DFT results

We ran r2SCAN+rVV10 on NaSbSe2 in R-3m and found that its volume per atom is 25.4 A^3/atom.
We ran DFT (r2SCAN) on La₁₇Sc₆CrO₃₆ in P1, #1 and found that its volume per atom is 16.2 A^3/atom.
We ran DFT (r2SCAN) on Tb₃B₂N₄ in Immm, #71 and found that its ρ_calc is 8.49 g/cc, its formation energy ΔEcp relative to the most competing phases is 13 meV atom⁻¹ and its DOS at the Fermi level is 0.09 per eV per atom.
When Cu at an interstitial site in dolomite-type SrSn(BO₃)₂ is calculated with the study of a defect (r2SCAN, against HSE06's band edges), the defect formation energy at mid-gap under the most favorable growth conditions is 2.26 eV and the formation energy of the interstitial with the Fermi level at midgap, referenced to the pure element is 2.26 eV.
We ran r2SCAN+rVV10 on ordered HgTe₀.₂Se₀.₈ in R3m, #160 and found that its bulk modulus is 51 GPa.
When Cu₂MgGeSe₄ in Pmn2₁, #31 is calculated with hybrid DFT (HSE06), the ΔHf is -0.62 eV/atom.
When Hg₂CdSeS₂ in Cmc2₁, #36 is calculated with DFT (r2SCAN), the net spin moment is 0.00 μ_B/atom.
We ran DFT (r2SCAN) on La₂Fe₂P₂N in C2/m, #12 and found that its ρ_calc is 6.31 g/cc, its formation energy ΔEcp relative to the most competing phases is 67 meV atom⁻¹, its E_coh is 5.22 eV/atom and its DOS at the Fermi level is 0.46 per eV per atom.
When Bi₃O₂S₃ in I4/mmm, #139 is calculated with r2SCAN+rVV10, the volume per atom is 20.5 A^3/atom. In experiments on Bi3O2S3 (I4/mmm), the volume is 20.31 Å³/atom (diffraction).
When La₂Ir₂Ga in Cmce, #64 is calculated with DFT (r2SCAN), the ρ_calc is 10.97 g/cc, the formation energy ΔEcp relative to the most competing phases is 30 meV atom⁻¹, the E_coh is 5.81 eV/atom and the DOS at the Fermi level is 0.77 per eV per atom.
When the (114) facet of AgCu₇P₈N₁₆ in I-4, #82 is calculated with DFT (r2SCAN) (remark: may be polar), the surface energy is 1.60 J m-2.
We ran DFT (r2SCAN) on Ni2TaAl in Fm-3m and found that its volume per atom is 13.1 A^3/atom.
We ran DFT (r2SCAN) on the (11-20) surface of MnFeGa in P63/mmc and found that its work function φ is 4.66 eV.
When ZrReSi in P-62m, #189 is calculated with DFT (r2SCAN), the elongation of the Wulff shape is 1, the ECS flatness is 1.08, the dominant facet family's share of the equilibrium crystal shape (ECS) area is 48 %, the average surface energy of the equilibrium crystal shape is 2.758 J m-2, the energy of formation of a 5 nm nanocrystal is -0.491 eV/atom and the sphericity of the equilibrium crystal shape is 0.97.
When Sc₂Sn₃O₉ in P6₃/mcm, #193 is calculated with r2SCAN, of the electrons alone, at long wavelengths, the Δn is 0.164 and the index of refraction is 2.046.
We ran DFT-PBEsol on Y₆Pd₂Zn in Immm, #71 and found that its ΔHf is -0.48 eV/atom.
We ran r2SCAN+rVV10 on K₂ZnGeTe₄ in I-42m, #121 and found that its volume per atom is 31.4 A^3/atom.
We ran DFT (r2SCAN) on La5B4N9 in Pbcm and found that its volume per atom is 13.2 A^3/atom.
When KLi2BO3 in Pmmn is calculated with DFT (r2SCAN), the net spin moment is 0.00 μ_B/atom.
When a Na dopant on a Cd site in ordered Mg₀.₅Cd₀.₅Te in P-4m2, #115 is calculated with r2SCAN+rVV10, against HSE06's band edges, the acceptor ionization energy ΔEA from the valence band edge is 0.48 eV and the ionization energy of the deepest defect level, measured from the nearer band edge is 0.48 eV.
When CaTaN₂ in R-3m, #166 (compare: mixture) is calculated with RPBE, the GGA-RPBE atomic volume is 12.42 A^3/atom and the E_form (GGA-RPBE) is -1.028 eV/atom. In the lab, it shows a formation enthalpy of -643.7 kJ/mol, or -1.668 eV/atom (powder, high-temperature oxide melt drop solution calorimetry).
When Zn₂Sn₂SbP₃ in C2, #5 is calculated with r2SCAN+rVV10, the bulk modulus is 68 GPa.
When ScSbS3 in Pnma is calculated with DFT (r2SCAN), the net spin moment is 0.00 μ_B/atom.
When a neutral vacancy on the Ga sublattice in Ga₄GeSb₂Te in I-42m, #121 is calculated with r2SCAN+rVV10, the total magnetic moment difference (cell with one vacancy minus perfect cell) is 0.00 μB.